Q: What does HSE06 hybrid DFT give for cubic perovskite CsCdCl₃?
A: The calculated direct gap Eg,dir is 3.642 eV.
Measurements on CsCdCl3 (P63/mmc) find an optical gap of 4.75 eV (optical absorption).

Q: What does SOGGA give for Fr3CsBr4Cl4 (Amm2)?
A: The calculated direct gap Eg,dir is 2.590 eV.

Q: What does r2SCAN meta-GGA give for BaBe₂N₂ (I4/mcm)?
A: The calculated direct gap Eg,dir is 1.646 eV.

Q: What does r2SCAN meta-GGA give for InGa₂Al₃As₆ (P3m1) (biaxially strained by +4.5% in the (0001) plane)?
A: The calculated direct gap Eg,dir is 0.520 eV.

Task: estimate the HSE06 hybrid DFT result for IrBiTe (Pca2₁).
Answer: calculated direct gap Eg,dir 1.003 eV

Task: estimate the HSE06 hybrid DFT result for CsAgS (P63/mmc).
Answer: calculated direct gap Eg,dir 1.515 eV

Task: estimate the revM06 result for LaYO₃ (P3̄m1).
Answer: calculated direct gap Eg,dir 7.302 eV

Task: estimate the HSE06 hybrid DFT result for Ti₂Se₃ (R3̄c) (biaxially strained by -0.5% in the (0001) plane) (remark: doubtful).
Answer: calculated direct gap Eg,dir 0.866 eV